formula  space group  system  method  remark  result  experiment
Mg₂PtGaO₆  R3  v_O× defect (site 1 of 2), calculated in a cell of 40 atoms  HSE06  doubtful: the run may have ended in a false, metastable or unconverged electronic or spin state  N(E) within ~0.4 eV of E_F 0.282 states/eV per atom  -
W4MoC5  P-6m2  -  optB88-vdW  -  N(E) within ~0.4 eV of E_F 0.188 states/eV per atom; polycrystalline shear modulus in the Voigt-Reuss-Hill approximation 266.6 GPa; Hill-averaged Young's modulus 646.8 GPa; elastic modulus C11 670.4 GPa; elastic modulus C12 222.8 GPa; elastic modulus C13 174.5 GPa  -
MgRh₃Zn₂O₈  R3̄m  v_O× defect (next to 1 Mg, 2 Rh and 1 Zn), calculated in a cell of 28 atoms  SG4  -  N(E) within ~0.4 eV of E_F 0.541 states/eV per atom  -
ZrTi₂N₄  Cmcm  Sb_Ti defect, with 25% antimony  LDA  -  N(E) within ~0.4 eV of E_F 0.154 states/eV per atom  -
CaLaPt₄  F4̄3m  -  HSE06  -  N(E) within ~0.4 eV of E_F 0.508 states/eV per atom  -
α-Ti  P63/mmc  Sb substituting for Ti, 1 in 36  SOGGA  -  N(E) within ~0.4 eV of E_F 1.266 states/eV per atom  -
TiNbN2  P2/m  -  r²SCAN  -  N(E) within ~0.4 eV of E_F 0.425 states/eV per atom  -
FeRh5Pt4  P4/mmm  Ni substituting for Pt (site 2 of 2), 25% Ni  LDA  not the ground state  N(E) within ~0.4 eV of E_F 1.482 states/eV per atom; spin polarization P close to the Fermi level 3.99 %; cell spin magnetic moment 2.171 μB; highest spin moment of any atom 2.252 μB  -
L10 MnAl  -  -  HSE06  -  N(E) within ~0.4 eV of E_F 0.381 states/eV per atom; spin polarization P close to the Fermi level -44.09 %; highest spin moment of any atom 3.885 μB  MnAl (τ, P4/mmm): ordered moment = 1.94 μB (for Mn)
Ni₃Ga₇  Im3̄m  Niᵢ× defect, calculated in a cell of 40 atoms  r²SCAN  -  N(E) within ~0.4 eV of E_F 0.274 states/eV per atom  -
Nb₅Co₆Pt  Immm  -  OFR2  -  N(E) within ~0.4 eV of E_F 1.081 states/eV per atom  -
MgYAu2  Fm-3m  -  HSE06  -  N(E) within ~0.4 eV of E_F 0.461 states/eV per atom  -
CaHf₃N₄  P6₃/mmc  Zr_Hf defect (site 1 of 2), with 16.7% zirconium  optB88-vdW  -  N(E) within ~0.4 eV of E_F 0.235 states/eV per atom  -
CuMoO₄-III  -  -  PBEsol  not the ground state; doubtful: the moment doesn't fit the electron count, so bands are partly filled on this k-mesh  N(E) within ~0.4 eV of E_F 0.229 states/eV per atom; spin polarization P close to the Fermi level -15.21 %; highest spin moment of any atom 0.538 μB  -
SrAu4Zn6  P-6m2  neutral Zn-on-Au antisite (8-fold site), 33-atom cell  r2SCAN+D3(BJ)-ATM  -  N(E) within ~0.4 eV of E_F 0.350 states/eV per atom  -
Y₂RuPt₃Ga₄  P4̄m2  v_Ru× defect, calculated in a cell of 40 atoms  r2SCAN+SOC  -  N(E) within ~0.4 eV of E_F 0.464 states/eV per atom  -
Sn₃Si₄C₃  Cm  v_Si× defect (next to 3 Si), calculated in a cell of 30 atoms  HISS  -  N(E) within ~0.4 eV of E_F 0.144 states/eV per atom  -
Ti2Ge  P4/nmm  -  PBEsol  -  N(E) within ~0.4 eV of E_F 0.880 states/eV per atom  -
Au₄In₃Sn₃  P3m1  -  TM  -  N(E) within ~0.4 eV of E_F 0.367 states/eV per atom  -
Sc₃HfC₂S₂  P3m1  Hf_S× defect (next to 3 Hf and 3 Sc), calculated in a cell of 32 atoms  PBEsol  -  N(E) within ~0.4 eV of E_F 0.302 states/eV per atom  -
Au₂Ag₇InSn₂  Amm2  v_Sn× defect (next to 6 Ag, 2 In and 4 Sn), calculated in a cell of 36 atoms  PBEsol  doubtful  N(E) within ~0.4 eV of E_F 0.238 states/eV per atom  -
InGa₃N₂As₂  Pm  Sn_As defect (next to 3 Ga and 1 In), substitution level 1/8  r²SCAN  -  N(E) within ~0.4 eV of E_F 0.119 states/eV per atom  -
WPt₂  C2/m  -  LAK  -  N(E) within ~0.4 eV of E_F 0.478 states/eV per atom  -
TiCrAs  P-62m  neutral Cr-on-As antisite (next to 3 Cr and 6 Ti), 27-atom cell  LDA  -  N(E) within ~0.4 eV of E_F 0.692 states/eV per atom  -
alpha-Cr  -  Re_Cr defect, substitution level 1/32  r²SCAN  doubtful  N(E) within ~0.4 eV of E_F 0.263 states/eV per atom; spin polarization P close to the Fermi level 13.92 %; cell spin magnetic moment 0.344 μB; highest spin moment of any atom 2.562 μB  -
Mo3VS6Se2  Imm2  -  r2SCAN+D3(BJ)  doubtful  N(E) within ~0.4 eV of E_F 0.283 states/eV per atom  -
Sc8C3O  R-3m  Mo substituting for Sc (next to 3 C), 1 in 16  PBEsol  -  N(E) within ~0.4 eV of E_F 0.698 states/eV per atom  -
La2PdCu3Zn4  P-4m2  Au substituting for Cu (5-fold site), 1 in 12  PBEsol  -  N(E) within ~0.4 eV of E_F 0.659 states/eV per atom  -
Mg₃YPd₄  P4/mmm  v_Mg× defect (site 3 of 3), calculated in a cell of 32 atoms  PBEsol  -  N(E) within ~0.4 eV of E_F 0.408 states/eV per atom  -
Hf₂AlGe₄  P4̄m2  Nb_Hf defect, substitution level 1/8  LDA  -  N(E) within ~0.4 eV of E_F 0.271 states/eV per atom  -
hexagonal FeGe  -  -  r²SCAN  -  N(E) within ~0.4 eV of E_F 0.541 states/eV per atom; spin polarization P close to the Fermi level -6.16 %; highest spin moment of any atom 2.419 μB  ordered moment = 1.7 μB (for Fe, roughly)
Ir₂Pt₂Ni₃  C2/m  -  LDA  -  N(E) within ~0.4 eV of E_F 1.573 states/eV per atom; spin polarization P close to the Fermi level -12.27 %; highest spin moment of any atom 0.515 μB  -